crystal	space group	system	functional	result	experiment
Fe1 Ga3 Sc1	Pm3̄m	silicon substitutional on gallium (Si_Ga) (10-fold site), 1 in every 18 substituted	GGA-PBEsol	density of states within about 0.4 eV of the Fermi level 0.525 states/eV per atom; net spin moment of the cell 0.000 μB; largest spin moment on one atom 0.000 μB	-
AcCuF6	R-3m	(11-20) surface, 7.1 Å film	r²SCAN	surface energy 0.43 J/m2	-
rhombohedral BaTiO₃	R3m	-	GGA-PBEsol	volume 12.7 Å³/atom	volume = 12.83 Å³/atom (diffraction)
Al2PSb	I-42d	(110) surface, 6.2 Å film	PET-OMat-S (machine-learned potential)	surface energy 0.70 J/m2	-